Calculated properties

With PBE, we obtain for WReO6 (P4/mmm) (at 3 GPa) a volume of 13.7 Å³/atom.
Calculations on TiMoN (R3m) with PBE (remark: without LO-TO splitting) yield a highest zone-center phonon of 571 cm-1.
Calculations on 4H-SiC (P63mc) (started as P63mc) with PBE+D3 yield a calculated band gap of 2.23 eV. In experiments on it, the band gap is 3.23 eV (4H, indirect).
Calculations on Ba2ZrSnO6 (P4/mmm) with rigid-ion Morse (force field) yield a bulk modulus of 166 GPa.
With PBE, we obtain for rocksalt VN a density of states within about 0.2 eV of the Fermi level of 0.861 states/eV per atom and a mean Fermi velocity of 4.369 10⁵ m/s.
With GW (G₀W₀@LDA), we obtain for rocksalt KBr (under an applied pressure of 2 GPa) a calculated band gap of 7.18 eV. Experimentally, KBr (Fm-3m) at ambient pressure has a band gap of 7.4 eV.
Calculations on MnCoF4 (Cmmm) with PBEsol yield a volume of 12.0 Å³/atom.
With PBE, we obtain for baddeleyite-type HfO₂ (-2% [010] uniaxial strain) a calculated band gap of 4.20 eV. In experiments on unstrained HfO2 (monoclinic, P21/c), the band gap is 6.0 eV (approximate).
With PET-OMAD-S (machine-learned potential), we obtain for ordered In₀.₅Al₀.₅P₀.₅Sb₀.₅ (P3m1, trigonal) (under biaxial strain of +0.75% in the (112̄0) plane) an energy relative to the unstrained cell of 0.957 meV/atom and a mean in-plane stress, positive in tension of 0.774 GPa.
Calculations on ordered Ge₀.₃₇₅Si₀.₆₂₅ (Cm, monoclinic) with GFN1-xTB (tight binding) yield a volume of 23.8 Å³/atom.
With PET-OMat-S (machine-learned potential), we obtain for PtCoNiSi₆ (Imm2, orthorhombic) a lowest optical phonon at the zone centre (negative if imaginary) of 95.07 cm⁻¹.
With rev-vdW-DF2, we obtain for WTiS₂Se₂ (P3m1, trigonal) (under an applied pressure of 6 GPa) a change in volume of -9.520 %.
With PW91, we obtain for MoNbN₂ (P6̄m2, hexagonal) a calculated band gap of 0.00 eV.
Calculations on Cd₆ZnSeTe₆ (Cm, monoclinic) with PET-OMAD-S (machine-learned potential) yield a formation energy of -0.40 eV/atom.
With PBE, we obtain for CePbAl₂O₆ (R32, rhombohedral) a lattice constant a of 5.403 Å, a lattice constant c of 13.16 Å, a density of 7.448 g/cm³, a mean distance to the nearest neighbour of 2.018 Å, a shortest distance from Ce to its first shell of neighbours of 2.288 Å and a longest distance from Ce to its first shell of neighbours of 2.288 Å.
Calculations on MnAl₂Te₄ (Fmm2, orthorhombic) (under biaxial strain of -1.6% in the (001) plane) with AM05+U yield a largest spin moment on one atom of 4.489 μB.
Calculations on a 2D form of CaH₂O₂ (biaxial in-plane strain ε = +1.5%) with PBE yield a height between the outermost atoms of 4.180 Å, a shortest distance from O to its first shell of neighbours of 0.970 Å and a longest distance from O to its first shell of neighbours of 0.970 Å.
Calculations on ordered Ba₀.₅Ca₀.₅WS₃ (P4/mmm, tetragonal) (cell parameters taken from SrCaW₂S₆) with MS2 (remark: doubtful) yield a density of states within about 0.2 eV of the Fermi level of 0.308 states/eV per atom.
Calculations on ordered Hf₀.₅Ti₀.₅O₂ (P4̄2₁m, tetragonal) with SevenNet-0 (machine-learned potential) yield a formation energy of -3.30 eV/atom. When HfTiO4 (orthorhombic alpha-PbO2 type, disordered, Pbcn) is measured, the formation enthalpy is -2034 kJ/mol (powder, 298 K, oxide-melt solution calorimetry with tabulated oxide enthalpies).
With LDA, we obtain for inverse Heusler Fe₂NiSi a density of states within about 0.2 eV of the Fermi level of 1.121 states/eV per atom, a mean Fermi velocity of 2.491 10⁵ m/s, a spin polarisation near the Fermi level of -48.32 % and a largest spin moment on one atom of 2.318 μB.
With PBEsol, we obtain for full-Heusler TiRu₂Al a formation energy of -0.74 eV/atom.
With LDA, we obtain for GaAl₂P₃ (I4̄m2, tetragonal) (under biaxial strain of +1% in the (100) plane) a hole mass (harmonic mean over directions) of 0.301 m_e, an energy relative to the unstrained cell of 2.270 meV/atom and a mean in-plane stress, positive in tension of 1.819 GPa.
With LDA, we obtain for ZrSSe (P3m1, trigonal) a volume of 22.3 Å³/atom.
With r2SCAN, we obtain for KLaHf₂O₆ (Amm2, orthorhombic) a volume of 13.9 Å³/atom.